Calculated properties

Fe10AlB3 in Fm-3m, (111) surface
functional: r²SCAN
workfunction: 4.06 eV

Mg2Mn3O7 in P-1
functional: r²SCAN
enthalpy of formation: -2.35 eV/atom

BeGeP2 in I-42d
functional: r²SCAN
high-frequency dielectric constant ε∞ (r2SCAN): 9.57

SrAuO2 in C2/m
functional: HSE06
total magnetic moment per atom: 0.00 μB/atom

Th2OsSn in Fm-3m
functional: derived from the RPA on the volume (on r2SCAN's orbitals)
Th mass concentration at the RPA equilibrium volume: 7.52 g/cm³

Ba3Mo2O8 in C2
functional: r2SCAN+U
bulk modulus B: 58 GPa

(001) Cs2AgF4 surface in Cmce
functional: r²SCAN
surface energy per unit area: 0.23 J/m²

Mn2V3O8 in C2/m
functional: r2SCAN+U
mean atomic volume: 11.0 Å³ per atom

Sc2Fe3Si in P63/mmc
functional: PBEsol+DMFT at 600 K with a fixed double counting, paramagnetic
DMFT gap in the paramagnetic phase: 0.0 eV
DFT+DMFT mass enhancement factor: 2.67
coefficient of the T-linear electronic heat capacity per formula unit in DMFT: 117.3 mJ/(mol K²)
maximum instantaneous local moment along a single axis (DMFT): 2.05 μ_B
maximum persistent local magnetic moment along one axis in the paramagnetic state (DMFT): 1.12 μ_B

(112) MgCdTe2 surface in P-4m2
functional: r²SCAN
ionization potential: 5.84 eV

CaNi2SnAs in I4mm
functional: r2SCAN+DMFT at 600 K with a fixed double counting, paramagnetic
DMFT gap in the paramagnetic phase: 0.0 eV
DFT+DMFT mass enhancement factor: 1.27
coefficient of the T-linear electronic heat capacity per formula unit in DMFT: 8.6 mJ/(mol K²)
maximum instantaneous local moment along a single axis (DMFT): 0.95 μ_B
maximum persistent local magnetic moment along one axis in the paramagnetic state (DMFT): 0.07 μ_B

Rh6CuGa5 in Cmmm
functional: r²SCAN
enthalpy of formation: -0.67 eV/atom

Y2(SeO3)2(SeO4) in C2/c
functional: GW (G0W0 from r2SCAN)
calculated band-gap energy: 7.12 eV

YCrN2 in Pnma
functional: r²SCAN
crystallographic density Dx: 6.09 g/cm³
formation energy with respect to competing phases: 95 meV per atom
cohesive energy (E_coh): 5.61 eV/atom
electronic density of states at the Fermi level N(EF): 0.24 per eV per atom

chalcopyrite ZnSiP2
functional: LAK
crystallographic density Dx: 3.32 g/cm³
formation energy with respect to competing phases: -147 meV per atom
experiment: density = 3.39 g/cm³ (X-ray)

ZrGe2 in Cmcm
functional: r²SCAN
enthalpy of formation: -0.63 eV/atom

Sb4Se3S3 in Pmc21
functional: HSE06
calculated smallest direct band-gap energy Eg,dir: 1.60 eV
experiment: Sb4Se3S3 (alloy, Pnma): band gap = 1.33 eV (nanostructure, optical absorption)

BaZn in Pm-3m
functional: r2SCAN, harmonic
frequency of the lowest-lying optic mode at the Brillouin-zone centre (r²SCAN, imaginary taken as negative): 100 cm⁻¹
max. phonon frequency at q = 0 (r2SCAN, without NAC): 100 cm⁻¹
lowest phonon frequency at cell-doubling wave vectors from r2SCAN (negative values denote imaginary modes): 38 cm⁻¹
r2SCAN imaginary soft-mode frequency (most negative value, 0 if none): 0 cm⁻¹
highest frequency in the r²SCAN phonon dispersion: 100 cm⁻¹
average phonon frequency ⟨ω⟩ calculated with r2SCAN: 69 cm⁻¹

PtC8S4F12 in P21/c
functional: r2SCAN+D4
mean atomic volume: 14.5 Å³ per atom
experiment: volume = 14.85 Å³/atom (150 K, diffraction)

L21 ScPd2Ga
functional: r2SCAN+rVV10
bulk modulus B: 148 GPa

LaBi2O4Br in P21/c
functional: r²SCAN
total magnetic moment per atom: 0.00 μB/atom

La2WO6 in I-42m
functional: PBE0
enthalpy of formation: -3.03 eV/atom
experiment: La2WO6 (phase not stated): formation enthalpy = -2807 kJ/mol, or -3.233 eV/atom

Co21In2B6 in Fm-3m
functional: r²SCAN
mean atomic volume: 10.1 Å³ per atom

Cu3GaS4 in I-42m
functional: r2SCAN, harmonic
frequency of the lowest-lying optic mode at the Brillouin-zone centre (r²SCAN, imaginary taken as negative): 97 cm⁻¹
max. phonon frequency at q = 0 (r2SCAN, without NAC): 347 cm⁻¹
lowest phonon frequency at cell-doubling wave vectors from r2SCAN (negative values denote imaginary modes): 67 cm⁻¹
r2SCAN imaginary soft-mode frequency (most negative value, 0 if none): 0 cm⁻¹
highest frequency in the r²SCAN phonon dispersion: 348 cm⁻¹
average phonon frequency ⟨ω⟩ calculated with r2SCAN: 213 cm⁻¹